Calculated properties

crystal; symmetry; system; functional; remark; result; measured
Hf2SnSSe5; P3m1; -; rev-vdW-DF2; -; mean atomic volume 24.9 A^3/atom; -
Ni3Co; P63/mmc; -; HISS; doubtful: the run may have ended in a false, metastable or unconverged electronic or spin state; "average DOS within approximately ±0.2 eV of the Fermi level 0.482 states/eV per atom; spin polarization P close to the Fermi level -63.04 %; maximum spin magnetic moment on a single atom 2.189 μ_B"; Ni3Co (alloy, Fm-3m): ordered moment 1.9 μB (for Co, neutron diffuse scattering)
η-AuSn4; Ccce; +1% uniaxial strain along [010]; DFT-r2SCAN; -; "average DOS within approximately ±0.2 eV of the Fermi level 0.406 states/eV per atom; axial stress under uniaxial loading (tensile positive) 0.582 GPa"; -
Au2Mg; P63/mmc; on the lattice of Au2Al; DFT-PBEsol; -; average DOS within approximately ±0.2 eV of the Fermi level 0.289 states/eV per atom; -
A15 trimolybdenum silicide; Pm-3n; -1.5% uniaxial strain along [001]; M11-L; doubtful; average DOS within approximately ±0.2 eV of the Fermi level 0.448 states/eV per atom; -
Y3Ni4Zn2; C2/m; -; r2SCAN+rVV10; -; formation energy per atom -0.30 eV per atom; -
BaVO3; Pm-3m; -; DFT-PBEsol; -; "average DOS within approximately ±0.2 eV of the Fermi level 0.348 states/eV per atom; spin polarization P close to the Fermi level 12.85 %; maximum spin magnetic moment on a single atom 0.282 μ_B"; -
LuTaSe4; P2/c; -; DFT-r2SCAN; -; formation energy per atom -1.23 eV per atom; -
CoTiF6; Fm-3m; -; DFT-PBEsol; -; "calculated density 3.201 g/cm3; average nearest-neighbor distance ⟨d_NN⟩ 1.889 Å; lattice parameter along the a axis 7.709 Å; ⟨d⟩ from the Co site to its 6 NNs 1.978 Å"; -
SnSSe; Ima2; Ima2 order with 57% unlike pairs; r2SCANh; doubtful: it includes the strain energy of another functional's geometry; total energy with respect to the Ima2 configuration with 71% unlike-atom pairs -2.030 meV per atom; -
MgTiFe4; F-43m; -0.5% uniaxial strain along [111]; EAM (force field); -; mean atomic volume 14.0 A^3/atom; -
Pt; R-3m; +2% biaxial strain in the (0001) plane, other dimensions held; DFT-r2SCAN; -; "average nearest-neighbor distance ⟨d_NN⟩ 2.803 Å; shortest bond length from Pt to its first coordination sphere 2.803 Å; first-shell Pt bond distance (max.) 2.873 Å"; -